Within PBE, C substituting for N in TaMoN2 (P-3m1) (5.56% C) is found to have a lattice parameter a of 2.901 Å, a lattice parameter c of 5.784 Å, an average distance from the dopant site to its 6 nearest neighbors of 2.206 Å and a relative change in volume per atom of 0.287 %.
Hf₂Ta₃C₅ (C2/m) was studied in PBE, where its lattice parameter a equals 10.13 Å, its lattice parameter b equals 4.547 Å and its lattice parameter c equals 7.164 Å.
W₅Re₂ (C2/m) was studied in PBEsol, where its lattice parameter a equals 18.05 Å, its lattice parameter b equals 4.420 Å, its lattice parameter c equals 2.717 Å, its calculated density equals 19.90 g/cc, its mean nearest-neighbor separation equals 2.682 Å and its β (conventional cell) equals 96.08 °.
Within rev-vdW-DF2, Li at the Ag position in AgCuAl₂ (P4mm) (12.5% Li substitution) is found to have a lattice parameter a of 2.791 Å, a lattice parameter c of 7.784 Å, an average distance from the dopant site to its 12 nearest neighbors of 2.797 Å and a relative change in volume per atom of -0.535 %.
Within r²SCAN, Nb at the Ta position in AgTaS₃ (Cmcm) (sublattice concentration 1/6) is found to have a lattice parameter a of 3.388 Å, a lattice parameter b of 14.13 Å, a lattice parameter c of 7.784 Å, an average distance from the dopant site to its 8 nearest neighbors of 2.572 Å and a relative change in volume per atom of 0.045 %.
Within r²SCAN, WO₃ (tungsten trioxide) (P4/nmm) is found to have a lattice parameter a of 5.327 Å. In experiments on it, a = 5.25, c = 3.915 Å (tetragonal, above 700 °C).
Hf₂SSe₃ (P3m1) was studied in PBE+D3(BJ), where its lattice parameter a equals 3.692 Å and its lattice parameter c equals 12.02 Å.
Within PBE, NiAl₃ (nickel trialuminide) (C2/m) is found to have a lattice parameter a of 4.947 Å, a lattice parameter b of 2.865 Å, a lattice parameter c of 8.386 Å, a calculated density of 3.980 g/cc, a mean nearest-neighbor separation of 2.554 Å and an average bond length from Al to its 3 closest atoms of 2.583 Å. Experimentally, NiAl3 (ε, Pnma) has a density of 3.95 g/cm³.
rock-salt hafnium carbide (Fm3̄m) was studied in LDA, where its lattice parameter a equals 4.579 Å, its calculated density equals 13.18 g/cc, its mean nearest-neighbor separation equals 2.289 Å and its closest atom–atom distance equals 2.289 Å. In the lab, HfC (Fm-3m) shows a = 4.636 Å (X-ray diffraction) and a density of 12.52 g/cm³ (NaCl type, X-ray).
3R-Nb₂CS₂ was studied in r2SCAN+D3(BJ), where its lattice parameter a equals 3.277 Å and its lattice parameter c equals 25.47 Å. When it is measured, a = 3.274, c = 25.465 Å (diffraction).
In at the Si position in LaMnSi (P4/nmm) (25% In substitution) was studied in PBE, where its lattice parameter a equals 4.202 Å, its lattice parameter c equals 7.404 Å, its average distance from the dopant site to its 4 nearest neighbors equals 2.682 Å and its relative change in volume per atom equals 4.243 %.
HfVS₄ (P2/m) was studied in PBE+D3(BJ), where its lattice parameter a equals 5.583 Å, its lattice parameter b equals 3.416 Å, its lattice parameter c equals 5.934 Å, its calculated density equals 5.248 g/cc, its mean nearest-neighbor separation equals 2.416 Å and its β (conventional cell) equals 90.13 °.